Computed values

trirutile-type MgTa$_2$O$_6$, -1.5% [110] uniaxial strain
functional: HSE06 hybrid DFT
calculated band gap: 4.50 eV
expt.: MgTa2O6 (P42/mnm): optical gap 4.28 eV (at an unstated temperature, from the absorption edge in transmission, on a single crystal)

C$_{12}$H$_{14}$Cl$_2$N$_2$O$_8$ (P$\bar{1}$)
functional: DD-r²SCANH
calculated band gap: 6.82 eV

Al3 In1 Rh4 (P4/mmm), biaxially strained by -3% in the (001) plane
functional: DFT (PBEsol)
calculated band gap: 0.00 eV

Ca1 Cu2 Ge1 Te4 (Ama2)
functional: HSE06 hybrid DFT
calculated band gap: 0.00 eV